First-principles data

YAlO3 (P3m1, No. 156), (0001) plane strained biaxially by -3% / DFT-PBEsol / average volume per atom 11.7 Å3/atom [observed: unstrained YAlO3 (P63/mmc): volume 12.34 Å³/atom (diffraction)]
PtPdNi2Si2 (P4mm), +1.6% uniaxial strain along [001] / DFT-r2SCAN / average volume per atom 12.7 Å3/atom
CaSnAs2 (I-42d, No. 122) / DFT-HSE06 / average volume per atom 30.1 Å3/atom
Sr4Sc4In3Ga (I4mm), -2% uniaxial strain along [110] / optPBE-vdW / average volume per atom 31.2 Å3/atom
arsenopyrite-type FeAsTe, ε_[010] = -1%, uniaxial / DFT-PBEsol / average volume per atom 17.3 Å3/atom
CsRb2Ir3S6 (Cm, No. 8) / DFT-HSE06 / average volume per atom 21.5 Å3/atom
K2TlAsCl6 (R3, No. 146), (11-20) plane strained biaxially by +0.8% / DFT-r2SCAN / average volume per atom 31.7 Å3/atom
Cd2Sn3O8 (C2/m, No. 12) / SevenNet-0 (machine-learned potential) / average volume per atom 14.2 Å3/atom